Simulation summary

Crystal, Space group, Case, experimental value, Functional, Result
HfMoCO, P3m1, -, -, PBEsol, "resistivity times mean free path, ρλ (mean over directions) 22.80 10⁻¹⁶ Ω m²; resistivity times mean free path, ρλ (in the basal plane) 16.65 10⁻¹⁶ Ω m²; resistivity times mean free path, ρλ (along c) 87.34 10⁻¹⁶ Ω m²; Poisson's ratio (Hill average) 0.293; longitudinal speed of sound in a polycrystal 6.217 km/s; transverse speed of sound in a polycrystal 3.366 km/s"
rock-salt SrS, Fm-3m, +3.6% biaxial strain in the (001) plane, -, PBEsol, "hole mass (harmonic mean over directions) 0.521 m_e; shear modulus (Hill average) 30.18 GPa; Young's modulus (Hill average) 72.40 GPa; energy relative to the unstrained cell 25.06 meV/atom; mean in-plane stress, positive in tension 3.841 GPa"
NaNCO, R3m, "+2% biaxial strain in the (11-20) plane, other dimensions held", -, r²SCAN, calculated smallest direct gap 5.084 eV
PbTiO3, P4mm, -, -, PBEsol, lowest optical phonon at the zone centre (negative if imaginary) 91.67 cm⁻¹
SrB2, P6/mmm, -, -, r²SCAN, "resistivity times mean free path, ρλ (in the basal plane) 10.89 10⁻¹⁶ Ω m²; resistivity times mean free path, ρλ (along c) 23.57 10⁻¹⁶ Ω m²"
defect chalcopyrite ZnGa2Te4, -, -, -, PBEsol, shear modulus (Hill average) 21.56 GPa; Young's modulus (Hill average) 53.62 GPa; elastic constant C11 52.62 GPa; elastic constant C12 24.05 GPa; elastic constant C13 26.28 GPa; elastic constant C33 55.09 GPa
NaZnP, P4/nmm, -, -, PET-OMAD-S (machine-learned potential), elastic constant C44 24.98 GPa; Poisson's ratio (Hill average) 0.254; longitudinal speed of sound in a polycrystal 4.776 km/s; transverse speed of sound in a polycrystal 2.742 km/s; elastic Debye temperature 343.7 K
wurtzite BN, -, -, "BN (h-BN, P63/mmc): band gap 6.1 eV", PBE, calculated band gap 5.22 eV
alpha-GeTe, R3m, -, "a = 4.173, c = 10.691 Å (300 K, diffraction), density 6.2 g/cm³ (rhombohedral, low-temperature, experimental density)", PBEsol, lattice constant a 4.160 Å; lattice constant c 10.47 Å; density 6.358 g/cm³; mean distance to the nearest neighbour 2.830 Å; shortest distance from Ge to its first shell of neighbours 2.830 Å; longest distance from Ge to its first shell of neighbours 3.121 Å
epsilon-HfH2, I4/mmm, -, -, LDA, elastic Debye temperature 294.0 K
La4Sb3P, Pm-3m, -, -, PET-OMAD-S (machine-learned potential), highest zone-centre vibration of the computed cell 126.6 cm⁻¹; energy of mixing from LaP and LaSb in the Fm-3m structure 61.75 meV/atom
ordered Si0.5Ge0.25Sn0.25, Pmm2, +1.5% biaxial strain in the (001) plane, -, LDA, volume 23.8 Å³/atom